Computed values

When ordered CoNiSi0.5Ge1.5 [Pm] (-2% [010] uniaxial strain) is calculated with DFT-LDA, the volume is 12 Å³ per atom. When Cs2AgGaCl6 [Fm-3m] is calculated with DFT (PBEsol), the volume is 26 Å³ per atom. We ran DFT (PBEsol) on ZrSc3N4 [Pm-3m] and found that its bulk modulus is 232 GPa. We ran PW91 on RhGe [Pm-3m] and found that its electronic DOS in a window of about ±0.2 eV centered on the Fermi energy is 1.197 states/eV per atom and its ⟨v_F⟩ is 3.341 10⁵ m/s. When fluorite-type PtSn2 is calculated with MACE-MPA-0 (machine-learned potential), the shear modulus (VRH average) is 23.66 GPa, the Young's modulus (Voigt–Reuss–Hill average) is 64.85 GPa, the elastic modulus C11 is 132.1 GPa, the elastic modulus C12 is 59.41 GPa and the elastic modulus C44 is 17.63 GPa. We ran SevenNet-l3i5 (machine-learned potential) on ZnMn2Se4 [Fd-3m] (+0.5% [001] uniaxial strain) and found that its volume is 22 Å³ per atom. When Li5TaO5 [C2/m] (-0.75% uniaxial strain along [100]) is calculated with vdW-DF-cx, the strain energy E_s is 0.268 meV per atom and the applied uniaxial stress (σ > 0 for tension) is -1.137 GPa. We ran MACE-MPA-0+D3(BJ) (machine-learned potential) on ordered WS0.25Se1.75 [Pm] and found that its volume is 20 Å³ per atom. We ran r2SCAN+D3(BJ) on CsCu3S2 [P-3m1] (-1.5% [1-100] uniaxial strain) (remark: doubtful) and found that its m_e* is 0.47 m₀. We ran HSE06@PBE on LaLuAl2O6 [I-42m] and found that its theoretical energy gap is 5.6 eV. We ran MACE-MPA-0 (machine-learned potential) on Sn2BiTaO6 [Amm2] (remark: without LO-TO splitting) and found that its maximum zone-center phonon frequency (no LO-TO splitting) is 752 cm^-1. We ran LAK on SnPb3Si [R3m] and found that its electronic DOS in a window of about ±0.2 eV centered on the Fermi energy is 0.165 states/eV per atom. We ran PET-OMAD-S (machine-learned potential) on IrPtSi2 [P21/m] (+0.75% biaxial strain parallel to (001)) and found that its strain energy E_s is 1.768 meV per atom and its mean biaxial stress (tension positive) is 2.497 GPa. We ran PBE+D3(BJ) on SnReS2Se2 [P3m1] (-2% biaxial strain parallel to (0001)) and found that its electronic DOS in a window of about ±0.4 eV centered on the Fermi energy is 0.565 states/eV per atom, its strain energy E_s is 9.043 meV per atom and its mean biaxial stress (tension positive) is -2.838 GPa. We ran DFT (PBE) on Ni3Fe [C2/m] (+1% biaxial strain parallel to (001)) and found that its a is 8.385 Å, its b-axis length is 2.524 Å, its cell length c is 4.316 Å, its theoretical density is 8.580 g/cm^3, its mean nearest-neighbour distance is 2.494 Å and its minimum first-shell distance around Fe is 2.500 Å. We ran DFT (PBE) on tetragonal PbTiO3 [P4mm] and found that its volume is 14 Å³ per atom. Experimentally, PbTiO3 (P4mm) has a volume of 12.68 Å³/atom (298 K, diffraction). When Sn [Pm-3m] is calculated with DFT (PBE) (remark: doubtful), the theoretical density is 6.741 g/cm^3. Experimentally, Sn (A5, I41/amd) has a density of 7.3 g/cm³ (298 K). When ThRu3Si2 [P6/mmm] is calculated with DFT (PBEsol), the softest optical mode frequency at q = 0 (negative if unstable) is -52.38 cm^-1. When ordered Ga0.5Al0.5Sb [P3m1] is calculated with DFT (PBE), the shear modulus (VRH average) is 28.12 GPa, the Young's modulus (Voigt–Reuss–Hill average) is 70.31 GPa, the elastic modulus C11 is 88.28 GPa, the elastic modulus C12 is 30.77 GPa, the elastic modulus C13 is 20.61 GPa and the elastic modulus C33 is 101.8 GPa. When a sheet of W3S4Se2 (+1.2% biaxial strain in its plane) is calculated with DFT (PBEsol) (remark: doubtful), the valence band maximum below the vacuum level is 5.3 eV. We ran r2SCAN+D3(BJ)-ATM on NbRu2IrO8 [Imm2] and found that its volume is 11 Å³ per atom. When Zr3Fe4Sb2 [P-62m] (at p = 6 GPa) is calculated with DFT (PBEsol), the ΔV/V_0 is -3.476 %. When Ga2AlN3 [P3m1] (P3m1 ordering, 17% unlike pairs) is calculated with DFT (PBEsol), the a is 3.158 Å, the cell length c is 15.37 Å, the theoretical density is 5.215 g/cm^3 and the mean nearest-neighbour distance is 1.920 Å. When Si2N2O [Imm2] is calculated with DFT (PBE), the Debye temperature Θ_D from the average sound velocity is 814.0 K.